Computed values

With r2SCAN, we obtain for Co1 Lu1 Si1 (P4/nmm, tetragonal) a shear modulus of 76 GPa and a Young's modulus of 184 GPa.

With r²SCAN+D4, we obtain for I2 Nb1 Se1 Te1 (P-1, triclinic) a shear modulus of 11 GPa and a Young's modulus of 28 GPa.

With r2SCAN, we obtain for Zr3WRe5 (Cmcm) a shear modulus of 72 GPa and a Young's modulus of 197 GPa.

Calculations on RuB2-type OsB2 with r²SCAN+rVV10 yield a shear modulus of 182 GPa and a Young's modulus of 461 GPa. As measured, it has a Young's modulus of 410 GPa (polycrystal, nanoindentation).

Calculations on Al1 C2 Cl1 Nb2 Sc2 (P-6m2, hexagonal) with r2SCAN yield a shear modulus of 96 GPa and a Young's modulus of 233 GPa.

With r2SCAN, we obtain for Sc6Ni3Zn2 (I4/mmm) a shear modulus of 45 GPa and a Young's modulus of 117 GPa.

With r²SCAN+rVV10, we obtain for Cd1 Cu1 Li1 Se4 Si1 (Pc, monoclinic) a shear modulus of 19 GPa and a Young's modulus of 51 GPa.

With r2SCAN, we obtain for Ni3 S4 (Fd-3m, cubic) a shear modulus of 51 GPa and a Young's modulus of 132 GPa.

Calculations on Gd3 O12 Sb5 (I-43m, cubic) with r2SCAN yield a shear modulus of 45 GPa and a Young's modulus of 111 GPa.

With r²SCAN+rVV10, we obtain for O1 Si1 Sr3 (Pnma, orthorhombic) a shear modulus of 37 GPa and a Young's modulus of 90 GPa.

With r2SCAN, we obtain for CuZn2GaTe4 (I-4) a shear modulus of 27 GPa and a Young's modulus of 68 GPa.

With r2SCAN, we obtain for SrRuO4 (P-6) a shear modulus of 29 GPa and a Young's modulus of 66 GPa.

With r²SCAN+rVV10, we obtain for Al1 Li1 S6 Si6 Zn4 (Cmc21, orthorhombic) a shear modulus of 38 GPa and a Young's modulus of 98 GPa.

Calculations on Ca1 S2 Sr1 (R-3m, rhombohedral) with r²SCAN+rVV10 yield a shear modulus of 39 GPa and a Young's modulus of 96 GPa.

With r2SCAN, we obtain for Hf3Ni6Si8 (P4/mmm) a shear modulus of 97 GPa and a Young's modulus of 247 GPa.

With r2SCAN, we obtain for Ba5 Bi2 Ni1 (Pbam, orthorhombic) a shear modulus of 13 GPa and a Young's modulus of 32 GPa.